Crystal & Symmetry & Case & Theory & Cell volume per atom [A^3/atom] & expt. \\
\hline
tetragonal Ti2PbSrO6 & P4/mmm, No. 123 & at 6 GPa & PBE & 12 & - \\
orthorhombic PbCoH3 & Cmcm, No. 63 & at 1 GPa & rVV10 & 11 & - \\
tetragonal Zn2Na2CSe & P4mm, No. 99 & -1.5% uniaxial strain along [110] & PET-OMat-S (machine-learned potential) & 18 & - \\
hexagonal ZnS & P6_3mc, No. 186 & at 12 GPa, started as wurtzite & PBEsol & 17 & ZnS (P63mc) at ambient pressure: volume = 19.81 Å³/atom (diffraction) \\
orthorhombic NiCo3Si8 & Cmmm, No. 65 & at 15 GPa & GFN1-xTB (tight binding) & 13 & - \\
rock-salt GeS & - & - & PBEsol & 19 & GeS (Pnma): volume = 20.48 Å³/atom (diffraction) \\
orthorhombic MoVGeSi3 & Amm2, No. 38 & - & PET-OMat-S (machine-learned potential) & 14 & - \\
trigonal Mg6S5Te & P3m1, No. 156 & - & PBEsol & 24 & - \\
cubic PbTiO3 & Pm-3m & - & LAK & 13 & PbTiO3 (P4mm): volume = 12.68 Å³/atom (298 K, diffraction) \\
tetragonal NbPbSr2O6 & P4/mmm, No. 123 & - & PBEsol & 15 & - \\
ilmenite-type MgGeO3 & R-3 & +0.75% uniaxial strain along [11-20] & PET-MAD-S 1.6 (machine-learned potential) & 10 & unstrained MgGeO3 (R-3): volume = 9.67 Å³/atom (diffraction) \\
tetragonal Zr3BC2 & I4/mmm, No. 139 & at 16 GPa & PBE & 13 & - \\
tetragonal SnTiPb2O6 & P4/mmm, No. 123 & - & LDA & 12 & - \\
trigonal ReMoS4 & P-3m1, No. 164 & at 0.5 GPa & LDA & 16 & - \\
hexagonal WS2 & P6_3/mmc, No. 194 & - & PBE+D3(BJ) & 17 & volume = 17.68 Å³/atom (diffraction) \\
hexagonal MoCo6Si6 & P6/mmm, No. 191 & - & r2SCAN+rVV10 & 11 & - \\
wolframite-type TaScO4 & P2/c, No. 13 & +1.6% biaxial strain in the (100) plane & PBEsol & 12 & - \\
hexagonal-diamond Ge & P6_3/mmc, No. 194 & +2.4% biaxial strain in the (0001) plane & PBEsol & 24 & unstrained Ge (Fd-3m): volume = 22.63 Å³/atom (diffraction) \\
CaNi4O8 & R-3m & -3.6% biaxial strain in the (0001) plane & CHGNet 0.3.0 (machine-learned potential) & 12 & - \\
tetragonal Pb2SSe & P4/mmm, No. 123 & +2% uniaxial strain along [001] & MACE-MPA-0 (machine-learned potential) & 29 & - \\
monoclinic MgPb4S4Se & Cm, No. 8 & - & PBEsol & 25 & - \\
rhombohedral Zn2SSe & R3m, No. 160 & - & PBEsol & 21 & - \\
trigonal Cd4S3Se & P3m1, No. 156 & - & PBEsol & 26 & - \\
Bi6TeSe5 & P3m1 & +1% biaxial strain in the (0001) plane & PBE+D3(BJ) & 30 & - \\